Computed values

Within PBEsol, Li2 Mg2 P1 Sb1 (No. 99) is found to have an E_f of -0.5 eV per atom.
Cu4 Sc1 Y3 (No. 123) was studied in HSE06, where its E_f equals -0.2 eV per atom.
I4 Li2 Pb1 (No. 12) was studied in SCAN, where its E_f equals -1.2 eV per atom.
Be2 Cd2 S3 Se1 (No. 156) was studied in r2SCAN, where its E_f equals -0.8 eV per atom.
Measurements on BaSiO3 (P212121) find a formation enthalpy of -1620.5 kJ/mol (298 K). Within r2SCAN, cubic perovskite BaSiO3 (Pm-3m) is found to have an E_f of -2.7 eV per atom.
In the lab, N1 Ti2 (P42/mnm) shows a formation enthalpy of -397.4 kJ/mol, or -1.373 eV/atom (handbook value quoted as experimental). N1 Ti2 (No. 164) was studied in HSE06, where its E_f equals -1.4 eV per atom.
Within optB88-vdW, Ag1 Cu1 Hf2 (No. 123) (remark: doubtful: it includes the strain energy of another functional's geometry) is found to have an E_f of 0.0 eV per atom.
Mn4Rh4BiSb3 (P-43m) was studied in mBEEF (remark: doubtful: it includes the strain energy of another functional's geometry), where its E_f equals -0.5 eV per atom.
Within vdW-DF2, Au1 Zn2 Zr3 (No. 99) is found to have an E_f of -0.3 eV per atom.
Ca1 O2 Sr1 (No. 166) was studied in vdW-DF-C09, where its E_f equals -3.3 eV per atom.
Within r2SCAN, Cd1 Hg4 S1 Te4 (No. 44) is found to have an E_f of -0.3 eV per atom.
Within r2SCAN, K3TeO3F3 (R3) is found to have an E_f of -2.1 eV per atom.
Be1 Cd1 Se2 (No. 8) was studied in r2SCAN, where its E_f equals -0.8 eV per atom.
Within PBEsol, MgCd2Ti3Ru3Ir3 (Imm2) is found to have an E_f of -0.3 eV per atom.
C1 Hf3 N2 (No. 71) was studied in HSE06, where its E_f equals -1.6 eV per atom.
Within LDA, TiMoSSe3 (P3m1) is found to have an E_f of -1.0 eV per atom.
Within r2SCAN, Bi1 O6 Sc1 Zn2 (No. 146) is found to have an E_f of -1.9 eV per atom.
Al1 In1 Zr6 (No. 200) was studied in mBEEF, where its E_f equals -0.3 eV per atom.
Within LDA, Cd1 In2 Se2 Te2 (No. 5) is found to have an E_f of -0.4 eV per atom.
When K1 N1 O2 (orthorhombic) is measured, the formation enthalpy is -369.82 kJ/mol (298.15 K). Within RPA@r2SCAN, K1 N1 O2 (No. 44) is found to have an E_f of -1.0 eV per atom.
Zr3TaC2N2 (R-3m) was studied in SCAN+rVV10, where its E_f equals -1.5 eV per atom.
Within SevenNet-l3i5 (machine-learned potential), Al7 Ga1 S14 Sr2 (No. 1) is found to have an E_f of -1.2 eV per atom.
Within r2SCAN, Mg3 Se4 Zn1 (No. 166) is found to have an E_f of -1.2 eV per atom.
ZrTaZn4 (F-43m) was studied in MACE-MPA-0 (machine-learned potential), where its E_f equals -0.2 eV per atom.